Task: estimate the PBE result for As2B3N (P3m1).
Answer: computed electronic band gap 0.0 eV

Q: What does GW (G0W0@PBE) give for Janus SSeSn (at 2 GPa)?
A: The computed electronic band gap is 1.1 eV.
Measurements on SSeSn (alloy, P-3m1) find a band gap of 1.59 eV (nanostructure, diffuse reflectance).